Crystal; Symmetry; Case; experimental value; Functional; Remark; Result
Ir2Si; Fm-3m, no. 225; -; -; LDA; -; lowest zone-center optical phonon frequency (negative if imaginary) 163.5 cm^-1
NaS; C2/m, no. 12; -; -; PBEsol; -; "lowest zone-center optical phonon frequency (negative if imaginary) 49.75 cm^-1; lattice thermal conductivity at 300 K, averaged over x, y and z 2.311 W m-1 K-1; orientation-averaged phonon thermal conductivity at 300 K for isotopically pure material 2.312 W m-1 K-1"
B-Nb2O5; C2/c, no. 15; -; -; PBEsol; -; lowest zone-center optical phonon frequency (negative if imaginary) 104.5 cm^-1
Zn4PbGeO8; F-43m, no. 216; -; -; r²SCAN; -; formation enthalpy -1.5 eV per atom
ZrSSe; P3m1, no. 156; -; -; HSE06+D3; -; calculated min. direct gap 2.071 eV
VTiSn2C4; P3m1, no. 156; -; -; r²SCAN; -; "calculated density 5.620 g/cm3; ⟨dNN⟩ 2.038 Å; a-axis length 3.424 Å; lattice parameter c 11.19 Å; mean distance between the vanadium site and the 4 closest atoms 2.013 Å"
BaCuSn3; I4mm, no. 107; -; -; TM; -; mean atomic volume 26 A^3/atom
SrLaAuIn; F-43m, no. 216; -; -; PET-MAD-S 1.6 (machine-learned potential); -; formation enthalpy -0.7 eV per atom
Ca3NBi; P63/mmc; -; Ca3NBi (Pm-3m): volume 23.36 Å³/atom (diffraction); r²SCAN; -; mean atomic volume 25 A^3/atom
In4NPAs2; Amm2, no. 38; -; -; PBEsol; -; mean atomic volume 24 A^3/atom
CaLuNO; Pmma, no. 51; -; -; PBEsol; without LO-TO splitting; top zone-centre optical mode 549 cm^-1
Ti2PdIn; P4/mmm, no. 123; -; -; SevenNet-l3i5 (machine-learned potential); -; "modulus of rigidity (Hill average) 29.14 GPa; modulus of elasticity (Hill average) 81.20 GPa; C11 142.3 GPa; C12 120.2 GPa; C13 115.6 GPa; C33 152.7 GPa"
ordered NbGe0.5Sn0.5; R-3m, no. 166; on the lattice of Pb2GeSn; -; PET-OMat-S (machine-learned potential); without LO-TO splitting; top zone-centre optical mode 273 cm^-1
Pd2NiIn4; R-3m, no. 166; on the lattice of Pd2NiSn4; -; HSE12s+SOC; -; density of states within about 0.2 eV of the Fermi energy 0.393 states/eV per atom
Ca2FeCo3Si2P2; C2; -2.4% biaxial strain in the (001) plane; -; PET-MAD-S 1.6 (machine-learned potential); without LO-TO splitting; top zone-centre optical mode 418 cm^-1
CuScSi2O6; R32, no. 155; -; -; PBEsol; -; effective mass of electrons 0.79 m0